{"compound": "wurtzite ZnSe", "system": "(0001) in-plane biaxial strain of -0.75%", "method": "PBEsol", "remark": "without LO-TO splitting", "maximum zone-center phonon frequency (no LO-TO splitting) [cm^-1]": 215, "experimental value": "unstrained ZnSe (zinc blende, F-43m): highest zone-centre phonon 205 cm⁻¹ (powder, 300 K, Raman scattering)"}
{"compound": "Nb2RuCu", "space_group": "P4mm", "method": "PET-OMat-S (machine-learned potential)", "remark": "without LO-TO splitting", "maximum zone-center phonon frequency (no LO-TO splitting) [cm^-1]": 232}
{"compound": "Mo3CrS4Se4", "space_group": "#156", "method": "rVV10", "remark": "without LO-TO splitting", "maximum zone-center phonon frequency (no LO-TO splitting) [cm^-1]": 435}
{"compound": "ScGaAl2N4", "space_group": "P4mm", "system": "-2% uniaxial strain along [100]", "method": "PBE", "remark": "without LO-TO splitting", "maximum zone-center phonon frequency (no LO-TO splitting) [cm^-1]": 723}
{"compound": "Cd5ZnS2Se4", "space_group": "#156", "method": "PET-OMat-S (machine-learned potential)", "remark": "without LO-TO splitting", "maximum zone-center phonon frequency (no LO-TO splitting) [cm^-1]": 277}
{"compound": "TlI", "system": "sheet, +0.5% biaxial strain in its plane", "method": "LDA", "remark": "without LO-TO splitting", "maximum zone-center phonon frequency (no LO-TO splitting) [cm^-1]": 94}
{"compound": "TaWCo6", "space_group": "P-6m2", "method": "PET-OMat-S (machine-learned potential)", "remark": "without LO-TO splitting", "maximum zone-center phonon frequency (no LO-TO splitting) [cm^-1]": 290}
{"compound": "ordered In0.5Ga0.5P", "space_group": "#115", "system": "with the lattice vectors of InGaAs2", "method": "LDA", "remark": "without LO-TO splitting", "maximum zone-center phonon frequency (no LO-TO splitting) [cm^-1]": 300, "experimental value": "unstrained In0.5Ga0.5P (alloy, F-43m): highest zone-centre phonon 372 cm⁻¹ (infrared transmission)"}
{"compound": "Ba2PCl", "space_group": "#166", "system": "(10-10) in-plane biaxial strain of +3%", "method": "PBEsol", "remark": "without LO-TO splitting", "maximum zone-center phonon frequency (no LO-TO splitting) [cm^-1]": 222}
{"compound": "anatase HfO2", "space_group": "I41/amd", "system": "-2% biaxial strain in the (001) plane", "method": "PBE", "remark": "without LO-TO splitting", "maximum zone-center phonon frequency (no LO-TO splitting) [cm^-1]": 684, "experimental value": "unstrained HfO2 (P21/c): highest zone-centre phonon 773 cm⁻¹ (Raman scattering)"}
{"compound": "CuPt-ordered Ga0.5Al0.5As", "system": "at 2 gigapascals", "method": "PBEsol", "remark": "without LO-TO splitting", "maximum zone-center phonon frequency (no LO-TO splitting) [cm^-1]": 370}
{"compound": "CrHfF6", "space_group": "#225", "method": "SevenNet-l3i5 (machine-learned potential)", "remark": "without LO-TO splitting", "maximum zone-center phonon frequency (no LO-TO splitting) [cm^-1]": 634}
{"compound": "SrNi2As2", "space_group": "#139", "system": "(001) in-plane biaxial strain of +2%", "method": "PET-MAD-S 1.6 (machine-learned potential)", "remark": "without LO-TO splitting", "maximum zone-center phonon frequency (no LO-TO splitting) [cm^-1]": 227}
{"compound": "WNi", "space_group": "#123", "system": "(001) in-plane biaxial strain of +0.8%", "method": "PBEsol", "remark": "without LO-TO splitting", "maximum zone-center phonon frequency (no LO-TO splitting) [cm^-1]": 219}
{"compound": "S", "space_group": "#152", "method": "rSCAN", "remark": "without LO-TO splitting", "maximum zone-center phonon frequency (no LO-TO splitting) [cm^-1]": 490, "experimental value": "S (orthorhombic (rhombic), Fddd): highest zone-centre phonon 473 cm⁻¹ (polycrystal, 300 K, Raman-active Ag internal mode, Raman scattering)"}
{"compound": "NdIrGe3", "space_group": "#107", "method": "PET-OMat-S (machine-learned potential)", "remark": "without LO-TO splitting", "maximum zone-center phonon frequency (no LO-TO splitting) [cm^-1]": 254}